When bulk HfO2 (phase not stated) is measured, the band gap is 5.8 eV (approximate value). At the DFT-PBEsol level, the (1 0 0) surface plane of tetragonal HfO2 (t_film = 3.6 Å) shows a calculated electronic band gap of 3.9 eV.
Experimentally, bulk Rb2TeCl6 (Fm-3m) has an optical gap of 2.38 eV (300 K, diffuse reflectance). According to DFT-r2SCAN, the (1 1 1) surface plane of vacancy-ordered double perovskite Rb2TeCl6 (t_film = 18.3 Å) has a calculated electronic band gap of 2.9 eV.
According to HSE03, the (100) surface of Zn5S2Se2Te [Imm2] (8.0 Å film) has a calculated electronic band gap of 2.3 eV.
According to HSE06@PBE, Bi1 Ge2 Sb3 Te8 [Cm, no. 8] (remark: doubtful: the step to a band edge, which was taken from another method's bands, may not hold here) has a calculated electronic band gap of 0.4 eV.